DFT results

When Ca2Mg10AlGa3 (space group C2, no. 5) is calculated with PET-OMat-S (machine-learned potential) (remark: doubtful: the cell and its end members may not have kept one structure), the CaMg5Ga2–CaMg5Al2 mixing energy (Immm endmembers as reference) is 3.864 meV atom⁻¹.
When Zn replacing Ag (Zn_Ag) in wurtz-stannite Ag2CdSiS4 (sublattice concentration 1/8) is calculated with r2SCAN meta-GGA, the substitutional energy is 0.59 eV.
Experiment gives bulk AgAlO2 (R-3m) an optical gap of 3.6 eV (powder, diffuse reflectance). We ran r2SCAN+rVV10 on the (10-10) surface of delafossite silver aluminate (space group R-3m, no. 166) (6.7 Å thick) and found that its theoretical energy band gap is 0.00 eV.
We ran r2SCAN meta-GGA on Na3H2I (space group Immm, no. 71) and found that its electron effective mass m* is 0.47 mₑ.
When the (010) surface of Ti13Ni2 (space group P-1, no. 2) (12.8 Å thick) is calculated with DFT (PBEsol), the work function is 3.44 eV.
When the (010) surface of AgCdInS3 (space group Cm) (4.1 Å film) is calculated with HSE06 hybrid DFT, the theoretical energy band gap is 2.64 eV.
We ran r2SCAN+D3(BJ) on In replacing Sn (In_Sn) (next to 4 S and 2 Se) in HfSnS2Se2 (space group C2/m, no. 12) (sublattice concentration 1/4) and found that its cell length a is 25.32 angstrom, its unit cell dimension b is 3.704 angstrom, its length of lattice vector c is 6.419 angstrom, its ⟨d_NN⟩ (dopant site, 6-fold coordination) is 2.656 angstrom and its relative variation of the volume per atom is 0.287 %.
We ran r2SCAN+SOC on a neutral Zr self-interstitial (Zr_i) in Zr4Ag (space group I4/mmm, no. 139) (Zr-rich limit, 25-atom supercell) and found that its formation enthalpy is 3.91 eV.